triclinic RbCrCl₃ (rubidium chromium chloride) [No. 2], neutral Cl interstitial (Clᵢ), supercell of 30 atoms; PBEsol (remark: not the ground state); calculated maximum gap around the Fermi energy 0.332 eV; calculated occupied-unoccupied gap 0.000 eV
monoclinic ordered In₀.₅Ga₀.₅Se₀.₇₅Te₀.₂₅ [No. 8]; r2SCAN; calculated maximum gap around the Fermi energy 0.876 eV; calculated occupied-unoccupied gap 0.876 eV
trigonal CaPb₂Te₃ (calcium lead telluride) [No. 164], neutral interstitial He (Heᵢ), supercell of 24 atoms; PBEsol; calculated maximum gap around the Fermi energy 1.069 eV; calculated occupied-unoccupied gap 1.069 eV
rhombohedral LiSnBr₃ (lithium tin bromide) [No. 161], Al on the Sn site (Al_Sn), substituted fraction x = 1/8; GW (G₀W₀@r2SCAN); calculated maximum gap around the Fermi energy 3.033 eV; calculated occupied-unoccupied gap 3.033 eV
BaSe3 [Pc], neutral Se vacancy (site 2 of 3), 32-atom cell; r2SCAN (remark: doubtful: it relaxed to a cell whose proportions differ from the given one's by over 8%); calculated maximum gap around the Fermi energy 1.059 eV; calculated occupied-unoccupied gap 1.059 eV; vs experiment: undoped BaSe3 (P-421m): band gap 1.6 eV (powder, optical absorption edge)
tetragonal Cu₂ZnSnS₄ (copper zinc tin sulfide) [No. 82], Ca on the Sn site (Ca_Sn), substituted fraction x = 1/4; r2SCAN; calculated maximum gap around the Fermi energy 0.583 eV; calculated occupied-unoccupied gap 0.000 eV
orthorhombic SiS₂, Rh on the Si site (Rh_Si), x_Rh = 10%; DD-PBE0 (remark: doubtful); calculated maximum gap around the Fermi energy 2.121 eV
galena (PbS) [Fm-3m], Se substituting for S, 12.5% Se; HSE06; calculated maximum gap around the Fermi energy 0.818 eV; calculated occupied-unoccupied gap 0.818 eV; vs experiment: undoped PbS (Fm-3m): band gap 0.4 eV (298 K)